{"compound": "Li2TeS3", "space_group": "Cc", "method": "r2SCAN", "remark": "doubtful: it relaxed to a cell whose proportions differ from the given one's by over 8%", "harmonic mean of the directional hole effective masses [m0]": 1.191, "modulus of rigidity (Hill average) [GPa]": 12.76, "E_VRH [GPa]": 29.98, "Poisson's ratio (Hill)": 0.175, "aggregate compressional wave velocity V_P [km s⁻¹]": 3.252}
{"compound": "KAg3ZrSe4", "space_group": "P-43m", "system": "+1.6% uniaxial strain along [110], other dimensions held", "method": "r2SCAN", "remark": "without LO-TO splitting", "ω_max(Γ) [cm^-1]": 280}
{"compound": "tetragonal RhCu₅", "space_group": "#123", "method": "TM", "DOS within ~0.2 eV of E_F [states/eV per atom]": 0.678}
{"compound": "monoclinic La₄YSi₂O₁₂", "space_group": "#8", "method": "PBEsol", "volume per atom [Å^3/atom]": 13.7}
{"compound": "Cd4Se3O", "space_group": "Cm", "method": "PBEsol", "modulus of rigidity (Hill average) [GPa]": 11.41, "E_VRH [GPa]": 31.66, "maximum phonon frequency at Γ (simulation cell) [cm^-1]": 384.0, "alloy formation enthalpy from the P63mc parent compounds CdSe and CdO [meV atom⁻¹]": 74.01, "Poisson's ratio (Hill)": 0.388, "aggregate compressional wave velocity V_P [km s⁻¹]": 3.241}
{"compound": "rhombohedral In₂Ga₅Sb₇", "space_group": "#160", "method": "LDA", "remark": "doubtful: it includes the strain energy of another functional's geometry", "E_f [eV/atom]": -0.09}
{"compound": "orthorhombic CaHP", "space_group": "#62", "method": "PET-MAD-S 1.6 (machine-learned potential)", "E_f [eV/atom]": -0.85}
{"compound": "AuCuSb2", "space_group": "Amm2", "method": "PET-OMat-S (machine-learned potential)", "bulk elastic modulus [GPa]": 65}
{"compound": "WC-type ZrS", "method": "r2SCAN", "lattice parameter a [angstrom]": 3.456, "lattice parameter c [angstrom]": 3.462, "D_calc [g/cm³]": 5.718, "average nearest-neighbor distance [angstrom]": 2.641, "average distance from S to its 6 nearest neighbors [angstrom]": 2.641, "experiment": "a = 3.446, c = 3.445 Å (powder)"}
{"compound": "monoclinic InAl₃Ga₃P₄Sb₃", "space_group": "#8", "method": "r²SCAN+rVV10", "electron band mass [m0]": 0.36}
{"compound": "tetragonal Sc₂ZrGaN", "space_group": "#123", "method": "MACE-MPA-0 (machine-learned potential)", "E_f [eV/atom]": -1.11}
{"compound": "monoclinic C₂BiO₃", "space_group": "#12", "system": "-2.4% biaxial strain in the (100) plane", "method": "rVV10", "volume per atom [Å^3/atom]": 13.8}
{"compound": "Hf3Co6Al2In", "space_group": "Immm", "method": "HSE06", "calculated E_gap [eV]": 0.00}
{"compound": "orthorhombic LaNiAl₂", "space_group": "#63", "method": "r²SCAN+rVV10", "E_f [eV/atom]": -0.60}
{"compound": "PNO", "space_group": "Cc", "method": "PET-OMAD-S (machine-learned potential)", "volume per atom [Å^3/atom]": 12.8}
{"compound": "rhombohedral Sn₃SiGe₄", "space_group": "#160", "method": "PBEsol", "lowest Γ-point phonon frequency excluding acoustic modes (imaginary reported as negative) [cm^-1]": 31.78}
{"compound": "monoclinic La₆Sb₃Se₂S", "space_group": "#12", "system": "+1.5% uniaxial strain along [010]", "method": "PBEsol", "remark": "without LO-TO splitting", "ω_max(Γ) [cm^-1]": 199}
{"compound": "SrRu2GeP", "space_group": "I4mm", "method": "SCAN", "E_f [eV/atom]": -0.79}
{"compound": "tetragonal Cu₂HgPbTe₄", "space_group": "#121", "method": "LDA", "E_f [eV/atom]": -0.08}
{"compound": "tetragonal TaTi₂Mo₅", "space_group": "#139", "method": "HSE06", "remark": "without LO-TO splitting", "ω_max(Γ) [cm^-1]": 302}
{"compound": "Pt", "system": "+2.25% biaxial strain in the (111) plane, other dimensions held", "method": "r2SCAN", "bulk resistivity at room temperature [μΩ-cm]": 13.8, "experiment": "unstrained Pt (Fm-3m): resistivity 10 μΩ cm (bulk)"}
{"compound": "orthorhombic SrPbHf₂S₅O", "space_group": "#44", "method": "DD-r²SCANH", "calculated E_gap [eV]": 1.72}
{"compound": "trigonal BaFeRuO₆", "space_group": "#149", "method": "PET-OMat-S (machine-learned potential)", "S-wave velocity of the polycrystalline material [km s⁻¹]": 2.301, "θ_D^el [K]": 311.1}
{"compound": "rhombohedral Zn₄SSe₂Te", "space_group": "#160", "method": "r2SCAN", "remark": "without LO-TO splitting", "ω_max(Γ) [cm^-1]": 309}
{"compound": "hexagonal NbCu₃", "space_group": "#194", "method": "BLYP", "DOS within ~0.2 eV of E_F [states/eV per atom]": 0.972}
{"compound": "RbNaZnS2", "space_group": "C2/c", "method": "HSE06", "calculated direct band gap [eV]": 3.410, "harmonic mean of the directional hole effective masses [m0]": 0.979}
{"compound": "cubic Ba₂AlTaO₆", "space_group": "#225", "system": "+0.5% uniaxial strain along [001]", "method": "CAM-B3LYP", "calculated E_gap [eV]": 8.31}
{"compound": "CsKRb2Mg4P4", "space_group": "I4mm", "method": "PBEsol", "low-frequency dielectric constant": 11.5}
{"compound": "monoclinic CsAgO₂", "space_group": "#15", "method": "AM05", "remark": "doubtful", "harmonic mean of the directional hole effective masses [m0]": 2.947}
{"compound": "orthorhombic Ga₃PAs₂", "space_group": "#25", "method": "SCAN0", "calculated E_gap [eV]": 2.49}
{"compound": "Ga2Al2BAs5", "space_group": "R3m", "method": "PBEsol", "bulk elastic modulus [GPa]": 77}
{"compound": "α-HgS", "system": "-3% biaxial strain in the (10-10) plane", "method": "LDA", "calculated E_gap [eV]": 1.13, "experiment": "unstrained HgS (P3121): band gap 2.0 eV (red form)"}